How well do first-principles methods describe C16H28Cl2Pt (P-1)?

Volume: experiment: 8.94 Å³/atom (293 K, diffraction) | calculated: r2SCAN+rVV10 8.25 Å³/atom